First-principles data

Formula & Space group & Case & Theory & Result & observed \\
\hline
ordered BaSe0.25S0.5Te0.25 & Pmmm, #47 & +1.5% [001] uniaxial strain & r²SCAN & lattice constant a 4.663 Å; lattice constant b 6.666 Å; lattice constant c 9.560 Å; density 4.582 g/cm³; mean distance to the nearest neighbour 3.295 Å; shortest distance from S to its first shell of neighbours 3.310 Å & - \\
NiPt7 & Fm-3m, #225 & - & GGA-PBEsol & bulk modulus 278 GPa & - \\
LiNaCsSb & R3m, #160 & - & OFR2 & hole mass (harmonic mean over directions) 0.549 m_e & - \\
WTi3 & Immm, #71 & - & GGA-PBEsol & density of states within about 0.2 eV of the Fermi level 1.436 states/eV per atom; mean Fermi velocity 2.712 10⁵ m/s; Drude plasma energy (mean over directions) 4.664 eV; resistivity times mean free path, ρλ (mean over directions) 7.426 10⁻¹⁶ Ω m² & - \\
Lu3TeS2 & P-3m1 & on the lattice of La3TeS2 & r²SCAN & mean distance to the nearest neighbour 2.955 Å; mean distance from the Lu site to its 6 nearest neighbours 3.061 Å & - \\
ordered Sc0.75Al0.25N & Cmmm, #65 & - & r²SCAN & shear modulus (Hill average) 161.9 GPa; Young's modulus (Hill average) 390.6 GPa; Poisson's ratio (Hill average) 0.206; longitudinal speed of sound in a polycrystal 10.18 km/s; transverse speed of sound in a polycrystal 6.195 km/s & - \\
Ba2Sr2AsSbBr2 & P2/m & - & vdW-DF3-opt1 & formation energy -1.7 eV/atom & - \\
Li2NaBrI2 & I4/mmm, #139 & pressurized to 1 GPa & AM05 & lowest optical phonon at the zone centre (negative if imaginary) 44.86 cm⁻¹; mean electronic relative permittivity 3.774; long-wavelength refractive index (mean over directions) 1.943; birefringence (extraordinary less ordinary index) -0.025 & - \\
Na4AuCl3 & Pm-3m & - & PET-MAD-S 1.6 (machine-learned potential) & volume 23 Å³/atom & - \\
RbK2LaBr6 & R3 & +0.5% biaxial strain in the (0001) plane & r²SCAN & static dielectric constant 5 & - \\
ordered Cd0.5Mg0.5S0.75Se0.25 & Pmm2, #25 & pressurized to 3 GPa & optPBE-vdW & volume 24 Å³/atom & - \\
zinc-blende magnesium oxide & - & - & GGA-PBEsol & Poisson's ratio (Hill average) 0.333; longitudinal speed of sound in a polycrystal 8.090 km/s; transverse speed of sound in a polycrystal 4.050 km/s; elastic Debye temperature 591.7 K & MgO (Fm-3m): Poisson's ratio 0.18 (298 K), transverse speed of sound 6.03 km/s; MgO (periclase, Fm-3m): Debye temperature 936 K (from elastic constants, from room-temperature mean sound velocity); MgO (rock salt, Fm-3m): longitudinal speed of sound 9.709 km/s (293 K, Hill average of single-crystal constants, resonance) \\
barium carbide (BaC2) & C2/m, #12 & - & vdW-DF3-opt1 & calculated smallest direct gap 2.083 eV & - \\
D022 Pd3Ta & - & +1.2% [100] uniaxial strain & v2-sregTM & density of states within about 0.2 eV of the Fermi level 0.362 states/eV per atom; mean Fermi velocity 5.272 10⁵ m/s & - \\
beta-antimony tetroxide & C2/c, #15 & - & MACE-MPA-0 (machine-learned potential) & volume 14 Å³/atom & volume 12.66 Å³/atom (diffraction) \\
MgB2C2 & Pnnm & at 10 GPa & r²SCAN & lowest optical phonon at the zone centre (negative if imaginary) 170.1 cm⁻¹; mean lattice thermal conductivity at 300 K 62.66 W/(m K); mean lattice thermal conductivity at 300 K with a single isotope of each element 71.73 W/(m K) & - \\